Calculated properties

formula  space group  case  functional  remark  result  experimental value
Sc2InGaN4  Ima2  -  hybrid DFT (HSE06)  -  theoretical density 4.931 g/cm³; average nearest-neighbor distance ⟨dNN⟩ 2.034 Å; lattice constant a 6.768 Å; unit-cell parameter b 6.788 Å; unit cell dimension c 9.689 Å  -
ZnBr3  C2  on the lattice of CdBr3  PET-OMat-S (machine-learned potential)  doubtful: it relaxed to a cell whose proportions differ from the given one's by over 8%  Hill shear modulus 2.35 GPa; aggregate Young's modulus Y (VRH) 5.10 GPa; ν_VRH 0.084; longitudinal wave speed cL in a polycrystal 1.333 km s⁻¹; aggregate shear-wave velocity VS 0.898 km s⁻¹; elastic-constant Debye temperature TD 83.05 K  -
cubic GaN  -  -  HSE06@PBE  -  computed electronic band gap 3.02 eV  band gap 3.3 eV (zincblende, 0 K, direct)
Ga3Ir4FeLa2  P-4m2, No. 115  -  DFT (r2SCAN)  not the ground state  net spin moment 0.38 μ_B/atom  -
C6H16O14  P-1, No. 2  -  rVV10  -  atomic volume 7.4 Å³/atom  volume 7.50 Å³/atom (295 K, diffraction)
MoPt2Se5Te  Cm  +1.5% uniaxial strain along [010]  r2SCAN+rVV10  -  elastic strain energy 1.794 meV/atom; uniaxial stress σ (positive in tension) 1.721 GPa  -
C2H6Zn  P21/c, No. 14  at a pressure of 2 GPa  HSE06+D3  doubtful  directionally averaged hole effective mass (harmonic mean) 1.896 m0  -
Mg4FeHf  F-43m, No. 216  -  mBEEF  not the ground state  formation enthalpy 0.43 eV per atom  -
ordered CuSn0.5Si0.5F6  P-1, No. 2  -  hybrid DFT (HSE06)  -  computed electronic band gap 4.19 eV  -
ZrTa3C4  C2/m  -0.8% uniaxial strain along [100]  DFT (r2SCAN)  -  atomic volume 11.5 Å³/atom  -
ordered LaNi2Ga0.5Al1.5  P-4m2, No. 115  -  hybrid DFT (HSE06)  -  density of states N(E) averaged over approximately EF ± 0.2 eV 0.577 states/eV per atom  -
Fe3CoNi8  Cmmm  +0.5% biaxial strain in the (001) plane  PBEsol+DMFT  -  long-time d-shell moment in the paramagnet (maximum over sites) 2.469 μB; largest equal-time local magnetic moment of any d shell 2.709 μB  -
CuPdLa2Si4  Amm2, No. 38  -  MACE-MPA-0 (machine-learned potential)  -  bulk elastic modulus 92 GPa  -
NiRu2Nb  P4/mmm, No. 123  (100)-plane biaxial strain: -2.4%  DFT (r2SCAN)  -  density of states N(E) averaged over approximately EF ± 0.2 eV 0.776 states/eV per atom; average Fermi velocity 4.526 10⁵ m/s; elastic strain energy 22.73 meV/atom; average in-plane normal stress (+ tensile, − compressive) -11.20 GPa  -
Ga2GeN  P63/mmc, No. 194  -  MACE-MPA-0 (machine-learned potential)  -  Hill shear modulus 12.26 GPa; aggregate Young's modulus Y (VRH) 34.65 GPa; stiffness matrix element C11 104.8 GPa; stiffness matrix element C12 64.54 GPa; stiffness matrix element C13 50.41 GPa; stiffness matrix element C33 73.68 GPa  -
C2H6O6  P21/c, No. 14  at a pressure of 1.5 GPa  HSE06+D3  -  computed Eg (direct) 5.544 eV  -
Al4Cu4La3  I-43m, No. 217  -  DFT (PBEsol)  -  density of states N(E) averaged over approximately EF ± 0.4 eV 0.482 states/eV per atom  -
ordered Zr0.8Ti0.2S  C2/m, No. 12  -  mBEEF  -  density of states N(E) averaged over approximately EF ± 0.2 eV 0.526 states/eV per atom  -
V2MgO4  R3m, No. 160  -  DFT (r2SCAN)  not the ground state  lattice constant a 5.883 Å; unit cell dimension c 14.76 Å; theoretical density 4.283 g/cm³; average nearest-neighbor distance ⟨dNN⟩ 1.949 Å  V2MgO4 (magnesiocoulsonite, Fd-3m): density 4.31 g/cm³
Ni2Pt3  P-1, No. 2  ↑↓↑↓ spin stacking of (100) planes  DFT (PBEsol)  -  computed electronic band gap 0.00 eV  -
MgZnSe2  R3m  -  sX-LDA  -  computed electronic band gap 2.47 eV  -
InHgAsSe  R3m, No. 160  +2.25% shear, axes [1-100] and [11-20]  DFT (r2SCAN)  -  reflectance at 589 nm 37.41 %; refractive index n (λ = 589 nm) 3.725; imaginary part of the refractive index at 589 nm 1.218; refractive index n (λ = 193 nm) 1.850; imaginary part of the refractive index at 193 nm 1.875  -
Al2SrCa2As4  C2/m, No. 12  -  hybrid DFT (HSE06)  doubtful: it includes the strain energy of another functional's geometry  formation enthalpy -0.98 eV per atom  -
Pb4O2TeSe  Amm2, No. 38  -  DFT (r2SCAN)  -  atomic volume 26.4 Å³/atom  -